Calculated properties

HISS+SOC run on BiTe2Br4 (space group P-1) finished: computed lowest direct band-gap energy E_dir = 1.639 eV
HSE06+D3(BJ) run on HfZrTaS6 (space group P312), sheet, 2 layers finished: density of states N(E) averaged over approximately E_F ± 0.2 eV = 0.345 states/eV per atom
DFT-PBEsol run on Nb2WMo4 (space group Fmm2), (100) facet, 4.7-Å-thick slab finished: computed band gap = 0.0 eV
SOGGA run on Fe2Co5 (space group C2/m) finished: density of states N(E) averaged over approximately E_F ± 0.4 eV = 1.311 states/eV per atom, spin polarization near E_F = -28.34 %, largest on-site spin moment = 1.883 Bohr magnetons
DFT-HSE06 run on BiInS3 (space group Pnma), (001) surface, 6.5 Å film finished: computed lowest direct band-gap energy E_dir = 2.914 eV; vs measured: BiInS3 (Pnma): band gap 1.3 eV (film, 500 nm, optical absorption)
BEEF-vdW run on Ag4Sn3Se8 (space group R-3m), neutral Sn vacancy, 30-atom cell finished: density of states N(E) averaged over approximately E_F ± 0.4 eV = 0.380 states/eV per atom
DFT-PBEsol run on Ag3Al (space group P-6m2), (11-20) surface, 7.2 Å film finished: density of states N(E) averaged over approximately E_F ± 0.2 eV = 0.276 states/eV per atom
DFT-PBEsol run on Y6RhZn5 (space group Cmmm), (010) facet, 22.2-Å-thick slab finished: surface energy per unit area = 1.2 J m⁻²
DFT-r2SCAN run on Ag2SO3 (space group P2_1/c) finished: unit cell dimension a = 4.602 Å, b-axis length = 8.009 Å, cell parameter along the c axis = 10.27 Å; vs measured: a = 4.651, b = 7.891, c = 11.173 Å (diffraction, on the paper's own axes)
DFT-r2SCAN run on SnGeO3 (space group R-3), two-dimensional (2D) nanosheet, N = 2 layers finished: m_e* = 0.73 m0
PET-OMAD-S (machine-learned potential) run on V11Pt (space group Immm), (001) facet, 6.2-Å-thick slab finished: surface energy per unit area = 2.9 J m⁻²
DFT-PBEsol run on Zn5STe4 (space group Imm2), (100) facet, 4.2-Å-thick slab finished: ionisation energy = 5.5 eV